DFT results

At the HSE06@PBE level, ordered Sn0.2Si0.8C (R3m) shows a computed widest gap in the density of states around E_F of 1.613 eV and a computed energy separation between the highest filled and lowest empty states of 1.613 eV. At the PBE0 level, tantalum on the hafnium site (Ta_Hf) in ordered Zr0.5Hf0.5O2 (P-4m2) (1 in 4) shows a computed widest gap in the density of states around E_F of 4.240 eV, a computed energy separation between the highest filled and lowest empty states of 1.706 eV, a total magnetic moment per cell of 0.996 μB and a largest local spin magnetic moment μ_spin of 0.717 μB. According to HSE06, a neutral silicon vacancy (V_Si) (site 1 of 2) in ordered Sn0.25Si0.75O2 (Cmmm) (24-atom cell) has a computed widest gap in the density of states around E_F of 3.340 eV, a computed energy separation between the highest filled and lowest empty states of 0.791 eV, a total magnetic moment per cell of 4 μB and a largest local spin magnetic moment μ_spin of 0.683 μB. At the GGA-PBEsol level, Zn substituting for Li (site 1 of 2) in Li2TaNbO6 (R3) (1 in 8) shows a computed widest gap in the density of states around E_F of 3.180 eV and a computed energy separation between the highest filled and lowest empty states of 0.000 eV. According to vdW-DF-C09, arsenic on the germanium site (As_Ge) (site 4 of 4) in ordered Si0.5Ge0.5 (P1) (1 in 16) has a computed widest gap in the density of states around E_F of 0.374 eV and a computed energy separation between the highest filled and lowest empty states of 0.000 eV. In experiments on Si0.5Ge0.5 (alloy, amorphous), the optical gap is 1.43 eV (film, hydrogenated a-Si,Ge:H, about 50 at.% Ge, magnetron sputtered, Tauc plot). At the HSE06@PBE level, a neutral selenium vacancy (V_Se) in a sheet of WSeTe (36-atom cell) shows a computed widest gap in the density of states around E_F of 1.651 eV and a computed energy separation between the highest filled and lowest empty states of 1.651 eV. According to HSE06@PBE, a neutral selenium vacancy (V_Se) in tungsten selenide (WSe2) (P63/mmc) (under -3% of biaxial strain in the (0001) plane, 24-atom cell) has a computed widest gap in the density of states around E_F of 1.239 eV and a computed energy separation between the highest filled and lowest empty states of 1.239 eV. In experiments on undoped WSe2 (2H, P63/mmc), the band gap is 1.2 eV. At the GGA-PBE level, sodium carbide (NaC) (I41/acd) shows a computed widest gap in the density of states around E_F of 3.478 eV and a computed energy separation between the highest filled and lowest empty states of 3.478 eV. At the RPBE level, zinc rhodium oxide (ZnRh2O4) (Fd-3m) shows a computed widest gap in the density of states around E_F of 0.921 eV and a computed energy separation between the highest filled and lowest empty states of 0.921 eV. In the lab, ZnRh2O4 (Fd-3m) shows a band gap of 2.2 eV (spinel, approximate value). At the GGA-PBEsol level, bismuth on the titanium site (Bi_Ti) in hafnium zirconium titanium oxide (HfZr2TiO8) (Pm) (1 in 4) (remark: doubtful: the moment doesn't fit the electron count, so bands are partly filled on this k-mesh) shows a computed widest gap in the density of states around E_F of 1.859 eV and a computed energy separation between the highest filled and lowest empty states of 0.000 eV. At the HSE06@PBE level, a neutral oxygen vacancy (V_O) in lithium oxide (Li2O) (R-3m) (under +1.6% of biaxial strain in the (111) plane, 24-atom cell) shows a computed widest gap in the density of states around E_F of 2.985 eV and a computed energy separation between the highest filled and lowest empty states of 2.703 eV. Experimentally, undoped Li2O (Fm-3m) has a band gap of 8.0 eV (single crystal). According to GGA-PBE, ordered Sn0.5Si0.5C (P-4m2) has a computed widest gap in the density of states around E_F of 1.137 eV and a computed energy separation between the highest filled and lowest empty states of 1.137 eV.